DFT results

Ni2PdRuGe2 (P4mm, #99); MACE-MPA-0 (machine-learned potential); elastic stiffness c44 49.29 GPa; Voigt-Reuss-Hill Poisson ratio ν_VRH 0.375
Cd8S6SeTe (R3m), -2% uniaxial strain along [0001]; DFT (r2SCAN); calculated band gap 0.21 eV
Ta6C5 (C2/m), -2% biaxial strain in the (001) plane; DFT-PBEsol; minimum optical phonon frequency ω_min at the Γ point (imaginary modes negative) 131.9 cm-1
RbGaTe2 (I4/mcm); rSCAN; average volume per atom 34.6 Å³ per atom
trigonal Se (P3121), at 4 GPa; HSE06+D3(BJ); calculated lowest direct band-gap energy E_dir 1.041 eV [experiment: Se (P3221) at ambient pressure: smallest direct gap = 1.95 eV (at an unstated temperature)]
TiSnPtS6 (P3m1); HSE06+D3(BJ); ΔEf -0.89 eV per atom
IrRuBaGe2 (I-4m2, #119); hybrid DFT (HSE06) (remark: without LO-TO splitting); top zone-centre optical mode 276 cm-1
Cs2PdSe2 (Immm); DFT-PBEsol; incompressibility 29 GPa